Calculated properties

When InGa2BN4 in Cm is calculated with PBE0@PBE, the computed VBM–CBM gap is 3.07 eV.
When NiAgCu$_4$Al$_2$ in No. 160 (-1.6% axial strain in the [11$\bar{2}$0] direction) is calculated with DFT-PBEsol, the computed VBM–CBM gap is 0.00 eV.
When cubic CsPbBr$_3$ in No. 221 (-3% axial strain in the [110] direction) is calculated with GW (G0W0@PBE), the computed VBM–CBM gap is 2.25 eV.
We ran DFT-PBE on TaIr$_2$Ag in No. 225 and found that its computed VBM–CBM gap is 0.00 eV.
We ran GW (G0W0@PBE) on InAlO$_3$ in No. 140 and found that its computed VBM–CBM gap is 1.87 eV.
We ran GW (G0W0@PBE) on K$_2$PdCl$_4$ in No. 123 (+1.5% (001) biaxial strain) and found that its computed VBM–CBM gap is 3.85 eV. Experiment gives unstrained K2PdCl4 (P4/mmm) an optical gap of 1.83 eV (single crystal, 8 K, optical absorption).
When BeCdNCl in No. 156 (at p = 5 GPa) is calculated with DFT-PBE, the computed VBM–CBM gap is 0.66 eV.
We ran revPBE on HgAlO$_2$ in No. 166 and found that its computed VBM–CBM gap is 0.00 eV.
We ran HSE06@PBE on In$_5$AlP$_6$ in No. 115 (at p = 6 GPa) and found that its computed VBM–CBM gap is 2.05 eV.
We ran rev-vdW-DF2 on MnPS$_3$ in No. 12 (strained +5.4% in shear between [010] and [100]) and found that its computed VBM–CBM gap is 0.92 eV. Experiment gives unstrained MnPS3 (monoclinic, C2/m) an optical gap of 3.0 eV.
We ran DFT-HSE06 on SrSnTi$_2$O$_6$ in No. 121 and found that its computed VBM–CBM gap is 2.28 eV.
We ran HSE06@PBE on AsSb$_3$Se$_2$Te$_4$ in No. 6 and found that its computed VBM–CBM gap is 0.44 eV.